DFT results

Compound, Space group, System, measured, Theory, Result
Sn₂Ge₄SeTe₅, Pm, -, -, r2SCAN+SOC, calculated occupied-unoccupied gap 0.000 eV
Ga₂In₃AlTe₆, Cm, -, -, LDA, density of states N(E) averaged over approximately EF ± 0.4 eV 0.381 states/eV per atom; In₂GaTe₃–Al₂GaTe₃ mixing energy (C2/m endmembers as reference) -0.136 meV/atom
CuPS₃, P4₂/mnm, "substitutional platinum impurity at the copper site, 25% Pt", "undoped CuPS3 (P42/mnm): band gap 2.2 eV (298 K, UV-vis diffuse reflectance)", r2SCAN+D3(BJ)-ATM, calculated widest gap in the density of states around EF 0.847 eV; calculated occupied-unoccupied gap 0.000 eV
CsCdTlCl6, P312, "(11-20) surface, 13.6 Å film", -, r2SCAN+D3(BJ)-ATM, γ_surf 0.20 J/m2